Simulation summary

4H-zinc sulphide, -0.8% biaxial strain in the (0001) plane / HSE06@PBE / calculated minimum vertical band gap: 3.206 eV; vs experiment: unstrained ZnS (4H, P63mc): band gap 3.85 eV
WC-type niobium mononitride, at 3 GPa / AM05 / density of states within about 0.2 eV of the Fermi energy: 0.119 states/eV per atom / free-carrier plasma energy averaged over all directions: 1.689 eV / mean ρ_0 × λ over crystal directions: 56.22 10⁻¹⁶ Ω m² / resistivity–mean free path product in the basal plane: 50.89 10⁻¹⁶ Ω m² / ρλ product along [001]: 71.11 10⁻¹⁶ Ω m²; vs experiment: NbN (Fm-3m): plasma energy 8.89 eV (film, Drude-Lorentz fit to a published dielectric function)